When TiBr2 [Fm-3m] is calculated with CHGNet 0.3.0 (machine-learned potential) (remark: without LO-TO splitting), the ω_max(Γ) is 150 cm⁻¹.
We ran MACE-MPA-0 (machine-learned potential) on SrGaSnH [P3m1] ((0001)-plane biaxial strain: +1.6%) (remark: without LO-TO splitting) and found that its ω_max(Γ) is 1144 cm⁻¹.
When HfSiC2 [P-4m2] is calculated with DFT (PBEsol) (remark: without LO-TO splitting), the ω_max(Γ) is 744 cm⁻¹.
As measured, CsF (Fm-3m) has a highest zone-centre phonon of 127 cm⁻¹ (film, far-infrared transmission). We ran DFT (PBE) on rock-salt CsF [Fm-3m] (at 3 GPa) (remark: without LO-TO splitting) and found that its ω_max(Γ) is 138 cm⁻¹.
Experiment gives KCl (Fm-3m) at ambient pressure a highest zone-centre phonon of 145.4 cm⁻¹. We ran DFT (PBEsol) on rock-salt potassium chloride (under 2 GPa) (remark: without LO-TO splitting) and found that its ω_max(Γ) is 171 cm⁻¹.
When B2 PdCu [Pm-3m] (+2% uniaxial strain along [110]) is calculated with DFT (r2SCAN) (remark: without LO-TO splitting), the ω_max(Γ) is 220 cm⁻¹.
When C54-titanium disilicide is calculated with DFT (PBEsol) (remark: without LO-TO splitting), the ω_max(Γ) is 441 cm⁻¹.
In experiments on unstrained MgO (rocksalt, Fm-3m), the highest zone-centre phonon is 401 cm⁻¹ (powder, IR absorption). When MgO [Fm-3m] (+0.8% uniaxial strain along [001]) is calculated with DFT (PBEsol) (remark: without LO-TO splitting), the ω_max(Γ) is 400 cm⁻¹.
We ran PET-MAD-S 1.6 (machine-learned potential) on InAl2P2As [P3m1] (remark: without LO-TO splitting) and found that its ω_max(Γ) is 423 cm⁻¹.
When NaCl-type yttrium monosulfide is calculated with DFT (PBEsol) (remark: without LO-TO splitting), the ω_max(Γ) is 300 cm⁻¹.
We ran PET-OMat-S (machine-learned potential) on TaVN2 [Pmm2] (remark: without LO-TO splitting) and found that its ω_max(Γ) is 622 cm⁻¹.
When MgZnSe2 [P3m1] is calculated with DFT (PBE) (remark: without LO-TO splitting), the ω_max(Γ) is 281 cm⁻¹.
When NbVMo [I4mm] is calculated with DFT (PBEsol) (remark: without LO-TO splitting), the ω_max(Γ) is 260 cm⁻¹.
When L11 PtCu [R-3m] (+2% biaxial strain in the (0001) plane) is calculated with MEAM (force field) (remark: without LO-TO splitting), the ω_max(Γ) is 177 cm⁻¹.
We ran MACE-MPA-0 (machine-learned potential) on half-Heusler LiAlSi (+2% (110) biaxial strain, out-of-plane dimension fixed) (remark: without LO-TO splitting) and found that its ω_max(Γ) is 330 cm⁻¹.
We ran PET-OMAD-S (machine-learned potential) on Li2PtGa [F-43m] (remark: without LO-TO splitting) and found that its ω_max(Γ) is 427 cm⁻¹.
When BaAlGeH (P3m1) is measured, the highest zone-centre phonon is 1250 cm⁻¹ (powder, infrared and inelastic neutron scattering). When BaAlGeH [P3m1] is calculated with PET-MAD-S 1.6 (machine-learned potential) (remark: without LO-TO splitting), the ω_max(Γ) is 1305 cm⁻¹.
As measured, SbIn (zinc blende, F-43m) has a highest zone-centre phonon of 180 cm⁻¹ (Raman spectroscopy). When CsCl-type SbIn [Pm-3m] is calculated with DFT (PBEsol) (remark: without LO-TO splitting), the ω_max(Γ) is 85 cm⁻¹.
We ran DFT (PBEsol) on WSi3C4 [P3m1] (remark: without LO-TO splitting) and found that its ω_max(Γ) is 831 cm⁻¹.
We ran DFT (PBEsol) on MgCdBeS3 [P3m1] (remark: without LO-TO splitting) and found that its ω_max(Γ) is 590 cm⁻¹.
We ran DFT (PBE) on BeZnS2 [P-4m2] (remark: without LO-TO splitting) and found that its ω_max(Γ) is 551 cm⁻¹.
When NiS (R3m) is measured, the highest zone-centre phonon is 370 cm⁻¹ (Raman). When alpha-nickel(II) sulfide [P63/mmc] is calculated with PET-OMat-S (machine-learned potential) (remark: without LO-TO splitting), the ω_max(Γ) is 245 cm⁻¹.
As measured, RbBr (Fm-3m) has a highest zone-centre phonon of 88 cm⁻¹ (film, far-infrared transmission). When rock-salt rubidium bromide [Fm-3m] (under 4.5 GPa) is calculated with rSCAN (remark: without LO-TO splitting), the ω_max(Γ) is 133 cm⁻¹.
When KNbO2 [P63/mmc] is calculated with DFT (LDA) (remark: without LO-TO splitting), the ω_max(Γ) is 679 cm⁻¹.